DFT results

Task: estimate the r2SCAN+U result for O6ScV2 (space group P21/c, #14) (remark: the magnetic order is undecided).
Answer: max. atomic moment 0.72 Bohr magnetons, Js 0.13 T and FM stabilisation energy against the most favourable competing order 0.0 meV per magnetic atom

Q: What does r2SCAN meta-GGA give for B4CrTi (space group P6/mmm, #191)?
A: The max. atomic moment is 2.05 Bohr magnetons, the Js is 0.47 T, the unsigned degree of spin polarisation at EF is 61 % and the FM stabilisation energy against the most favourable competing order is 25 meV per magnetic atom.

Q: What does OFR2 give for η-CFe2?
A: The max. atomic moment is 1.67 Bohr magnetons, the Js is 1.42 T, the unsigned degree of spin polarisation at EF is 59 % and the FM stabilisation energy against the most favourable competing order is 76 meV per magnetic atom.
Experiment gives CFe2 (ε) a saturation moment per atom of 1.15 μB.

Q: What does r2SCAN meta-GGA give for kesterite Ag2FeS4Sn?
A: The max. atomic moment is 3.27 Bohr magnetons, the Js is 0.00 T and the FM stabilisation energy against the most favourable competing order is -12 meV per magnetic atom.

Task: estimate the r2SCAN meta-GGA result for Fe13Tc3 (space group Amm2, #38).
Answer: max. atomic moment 2.76 Bohr magnetons, Js 1.96 T, unsigned degree of spin polarisation at EF 20 % and FM stabilisation energy against the most favourable competing order 62 meV per magnetic atom

Q: What does r2SCAN meta-GGA give for IrSb6O12 (space group R-3)?
A: The max. atomic moment is 1.02 Bohr magnetons, the Js is 0.00 T and the FM stabilisation energy against the most favourable competing order is -61 meV per magnetic atom.

Task: estimate the HSE06 hybrid DFT result for NiO (space group Fm-3m, #225).
Answer: max. atomic moment 1.68 Bohr magnetons, Js 0.00 T and FM stabilisation energy against the most favourable competing order -107 meV per magnetic atom
As measured, NiO (Fm-3m) has an ordered moment of 2 μB (rock salt, for Ni).

Task: estimate the r2SCAN meta-GGA result for Ba2O4Sc (space group I4/mmm, #139).
Answer: max. atomic moment 0.29 Bohr magnetons, Js 0.10 T and FM stabilisation energy against the most favourable competing order 5 meV per magnetic atom

Q: What does r2SCAN+U give for CuGaO6Te (space group P42nm, #102)?
A: The max. atomic moment is 1.04 Bohr magnetons, the Js is 0.00 T and the FM stabilisation energy against the most favourable competing order is -38 meV per magnetic atom.

Task: estimate the r2SCAN meta-GGA result for mu-Co7Nb6 (remark: the magnetic order is undecided).
Answer: max. atomic moment 1.90 Bohr magnetons, Js 0.00 T, unsigned degree of spin polarisation at EF 0.00 % and FM stabilisation energy against the most favourable competing order -4 meV per magnetic atom

Q: What does r2SCAN+rVV10 give for AlEr5 (space group C2/m, #12) (remark: 4f moments left out)?
A: The max. atomic moment is 0.16 Bohr magnetons, the Js is 0.00 T, the unsigned degree of spin polarisation at EF is 0.00 % and the FM stabilisation energy against the most favourable competing order is -14 meV per magnetic atom.

Q: What does r2SCAN meta-GGA give for Sr2CuFeO3S (space group P4/nmm)?
A: The max. atomic moment is 3.61 Bohr magnetons, the Js is 0.00 T and the FM stabilisation energy against the most favourable competing order is -260 meV per magnetic atom.
Experiment gives it an ordered moment of 3.42 μB (for Fe, 1.5 K, neutron powder diffraction).